Simulation summary

sanmartinite (zinc tungsten oxide) / DFT-r2SCAN / shear elastic modulus 55 GPa / elastic modulus 149 GPa
dizirconium silicide [I4/mcm] / DFT-r2SCAN / shear elastic modulus 95 GPa / elastic modulus 230 GPa
Sc$_6$Pd$_7$Al$_{16}$ intermetallic [Fm$\bar{3}$m] / DFT-r2SCAN / shear elastic modulus 69 GPa / elastic modulus 174 GPa
Nb5Sn [C2/m] / DFT-r2SCAN / shear elastic modulus 58 GPa / elastic modulus 156 GPa
lanthanum indium carbide (La$_6$In$_2$C) [Fm$\bar{3}$m] / DFT-r2SCAN / shear elastic modulus 26 GPa / elastic modulus 65 GPa
rock-salt TiN [Fm-3m] / DFT-r2SCAN / shear elastic modulus 202 GPa / elastic modulus 495 GPa [lab value: shear modulus 173 GPa (Brillouin scattering), Young's modulus 343 GPa]
Zr$_6$ZnTl intermetallic [P4/mmm] / DFT-r2SCAN / shear elastic modulus 50 GPa / elastic modulus 128 GPa
delta-lanthanum metaborate / DFT-r2SCAN / shear elastic modulus 112 GPa / elastic modulus 279 GPa
Zn3Se2S [Cc] / DFT-r2SCAN / shear elastic modulus 32 GPa / elastic modulus 83 GPa
Ca2Ni6P5 [I4/mmm] / DFT-r2SCAN / shear elastic modulus 78 GPa / elastic modulus 198 GPa
L12 hafnium trialuminide / DFT-r2SCAN / shear elastic modulus 74 GPa / elastic modulus 182 GPa
calcium tantalum boride (CaTaB$_4$) [P6/mmm] / DFT-r2SCAN / shear elastic modulus 197 GPa / elastic modulus 445 GPa
Ba6 Ga2 O10 [I4/m] / DFT-r2SCAN / shear elastic modulus 25 GPa / elastic modulus 67 GPa
scandium magnesium nitride (Sc$_3$MgN) [Pm$\bar{3}$m] / DFT-r2SCAN / shear elastic modulus 63 GPa / elastic modulus 155 GPa
strontium gallium oxide (Sr$_3$Ga$_2$O$_6$) [I4/mmm] / DFT-r2SCAN / shear elastic modulus 61 GPa / elastic modulus 158 GPa
C1 N1 Ti2 [R$\bar{3}$m] / DFT-r2SCAN / shear elastic modulus 208 GPa / elastic modulus 501 GPa [lab value: C1 N1 Ti2 (alloy, Fm-3m): Young's modulus 430 GPa (sound velocity)]